Computed values

In2GaAs3 in Imm2, sheared by +6.75% between the [001] and [100] axes | HSEsol (remark: doubtful: the gap is so narrow that the bands may be crossed or inverted) | calculated smallest direct gap 0.068 eV
TaMoN in P4/nmm, under biaxial strain of -0.75% in the (110) plane | r²SCAN | volume 12.3 Å3/atom; vs measured: unstrained TaMoN (P4/nmm): volume 12.34 Å³/atom (diffraction)
Sc3C2F in P-3m1, 33% unlike-species pairs, P3m1 ordering | r²SCAN | energy per atom referenced to the P-3m1-ordered phase with 33% unlike pairs -0.003 meV atom⁻¹
InGa2AlO6 in R3, under biaxial strain of -0.5% in the (0001) plane | PBE+D3 | calculated bandgap energy 2.42 eV